DFT results

Ni2NbZrGe2 in Pmn21, orthorhombic | SevenNet-0 (machine-learned potential) | shear modulus (Hill average): 41.06 GPa | Young's modulus (Hill average): 113.8 GPa | Poisson's ratio (Hill average): 0.386 | longitudinal speed of sound in a polycrystal: 5.211 km/s | transverse speed of sound in a polycrystal: 2.243 km/s | elastic Debye temperature: 304.9 K
Rh3CuCa2 in R-3m, rhombohedral | PET-OMat-S (machine-learned potential) | formation energy: -0.37 eV/atom
Pb2CaSrS4 in Imma, orthorhombic | HSE06 | density: 5.323 g/cm³ | mean distance to the nearest neighbour: 2.937 Å | lattice constant a: 8.385 Å | lattice constant b: 8.405 Å | lattice constant c: 11.87 Å | mean distance from the S site to its 6 nearest neighbours: 2.968 Å
zeta′-SnAu5, +3% (0001) biaxial strain | HSE06 (remark: doubtful: the k-mesh, or the interpolation on it, may be too coarse) | density of states within about 0.2 eV of the Fermi level: 0.271 states/eV per atom | energy relative to the unstrained cell: 10.74 meV/atom
HgCd3Te4 in Fmm2, orthorhombic, -0.75% [110] uniaxial strain | PET-OMat-S (machine-learned potential) | volume: 36.4 Å³/atom
MnB4 in Pnnm, orthorhombic, -0.75% [001] uniaxial strain | MACE-MPA-0 (machine-learned potential) | energy relative to the unstrained cell: 0.378 meV/atom | uniaxial stress, positive in tension: -2.228 GPa
CuRuMg2 in P4/mmm, tetragonal, +2% (110) biaxial strain | PET-OMat-S (machine-learned potential) | energy relative to the unstrained cell: 6.241 meV/atom | mean in-plane stress, positive in tension: 3.264 GPa
GaMnInBr6 in P312, trigonal | PBEsol | density: 4.339 g/cm³ | mean distance to the nearest neighbour: 2.632 Å | lattice constant a: 6.699 Å | lattice constant c: 7.079 Å | mean distance from the Br site to its 2 nearest neighbours: 2.593 Å
AgAuK2Te2 in C2/m, monoclinic | LDA | volume: 32.7 Å³/atom
HgMg3S4 in P-43m, cubic | r²SCAN | hole mass (harmonic mean over directions): 0.584 m_e | shear modulus (Hill average): 19.54 GPa | Young's modulus (Hill average): 52.88 GPa | elastic constant C11: 74.53 GPa | elastic constant C12: 52.99 GPa
MoCdN2 in P63mc, hexagonal, constrained to the ZnMoN2 lattice | r²SCAN | density of states within about 0.2 eV of the Fermi level: 0.059 states/eV per atom
ScNi5 in P6/mmm, +2.25% shear strain between [1-100] and [11-20] | CHGNet 0.3.0 (machine-learned potential) | energy relative to the unstrained cell: 0.861 meV/atom | shear stress: 1.008 GPa
CrMo2ZrN4 in P3m1, trigonal | HSE06 | computed band gap: 0.00 eV
TaNb2WTe8 in P-6m2 | r2SCAN-L | density of states within about 0.4 eV of the Fermi level: 0.618 states/eV per atom
MgCN2 in R-3m, rhombohedral, under uniaxial strain of -3% in the [0001] direction, other dimensions fixed | GW (G0W0@PBE) | computed band gap: 6.23 eV
Hg2SiGe2 in Cm, monoclinic | PBEsol | formation energy: 0.22 eV/atom
D023 Pd3Mn | MS-B86bl (remark: not the ground state) | magnetic moment: 1.24 μB/atom
W3TaS6Te2 in Imm2 | rVV10 | formation energy: -0.72 eV/atom
Sc2O2Se in P-3m1 | EV93 | electron effective mass: 0.80 m_e
Ag3Na2FrSb2 in R-3m, rhombohedral | PET-MAD-S 1.6 (machine-learned potential) | formation energy: -0.34 eV/atom
BePb2SnTe4 in P2/m | r²SCAN | mean distance from the Be site to its 6 nearest neighbours: 2.886 Å
Hf5S2Se6Te2 in P3m1, trigonal, -1.2% (0001) biaxial strain | r2SCAN+D3(BJ) | lattice constant a: 3.711 Å | lattice constant c: 31.51 Å | density: 7.447 g/cm³ | mean distance to the nearest neighbour: 2.647 Å | shortest distance from Te to its first shell of neighbours: 2.857 Å | longest distance from Te to its first shell of neighbours: 2.869 Å
Ba4ZnCuF12 in C2/m | SevenNet-l3i5 (machine-learned potential) | volume: 16.0 Å³/atom
CuNiLa2 in Amm2, orthorhombic | r²SCAN | computed band gap: 0.00 eV
Mn2P2O7 in P21/c, monoclinic | PBEsol | volume: 11.3 Å³/atom [lab value: Mn2P2O7 (C2/m): volume 11.45 Å³/atom (diffraction)]
HfCu2Ba2S5 in C2/m, monoclinic | PET-MAD-S 1.6 (machine-learned potential) (remark: without LO-TO splitting) | highest zone-center phonon: 326 cm-1
RbMg4Sb3 in P4/mmm | PBEsol+D3(BJ) | electron effective mass: 0.37 m_e
MoTaN in P4/nmm, tetragonal, under an applied pressure of 6 GPa | HSE06 | density of states within about 0.2 eV of the Fermi level: 0.193 states/eV per atom
Sc6BC in P2/m, -0.8% biaxial strain in the (001) plane | r²SCAN | longest distance from B to its first shell of neighbours: 2.387 Å | strain normal to the (001) plane: 0.307 %
Mn3TlF7 in Imma, orthorhombic | PBE+U | lattice constant a: 7.406 Å | lattice constant b: 11.51 Å | lattice constant c: 7.846 Å
ScYSe3 in P21/m, on the lattice of ScBiSe3 | HSE06 | computed band gap: 2.04 eV
Ga2InSe4 in P-42m, tetragonal, +2.4% (100) biaxial strain | r²SCAN | lattice constant c: 6.319 Å | density: 4.844 g/cm³ | mean distance to the nearest neighbour: 2.491 Å | shortest distance from Se to its first shell of neighbours: 2.449 Å | longest distance from Se to its first shell of neighbours: 2.716 Å